DFT results

DFT (LDA) run on InGaNAs (R3m) finished: bulk modulus B = 77 GPa
r2SCAN+rVV10 run on Sr₃Hf₂RuO₉ (P4/mmm, no. 123), keeping the Sr₃Ti₂RuO₉ lattice finished: total magnetic moment per atom = 0.14 Bohr magnetons per atom
PBE+U run on In₄Fe₂O₉ (Pbam, no. 55) finished: heat of formation = -1.65 eV/atom
GFN1-xTB (tight binding) run on TaW₂MoS₈ (P-6m2, no. 187), -1% (0001) biaxial strain finished: DOS within ~0.4 eV of EF = 0.241 states/eV per atom, ΔE vs. the undeformed cell = 2.285 meV atom⁻¹, average in-plane normal stress (+ tensile, − compressive) = -2.222 GPa
LAK run on yavapaiite-type BaMoP₂O₈ finished: calculated energy gap = 0.00 eV
PBE+D3(BJ) run on Mg2Br3I (P3m1), -1.5% uniaxial strain along [11-20] finished: ΔE vs. the undeformed cell = 1.144 meV atom⁻¹, σ_uniaxial (tensile > 0) = -0.832 GPa
LAK run on Ta2Nb3N5 (Immm) (remark: doubtful) finished: DOS within ~0.2 eV of EF = 0.314 states/eV per atom
PBE+D3(BJ) run on CdI2-type hafnium disulfide, -2.4% (0001) biaxial strain finished: lattice parameter along the a axis = 3.512 Å, lattice constant c = 5.803 Å, density = 6.500 g/cc, mean NN distance = 2.518 Å, minimum first-shell coordination distance d_min of Hf = 2.518 Å, longest Hf bond length in the first coordination shell = 2.518 Å; vs observed: unstrained HfS2 (P-3m1): a = 3.629 Å (single crystal, 290 K, single-crystal X-ray diffraction), density = 6.03 g/cm³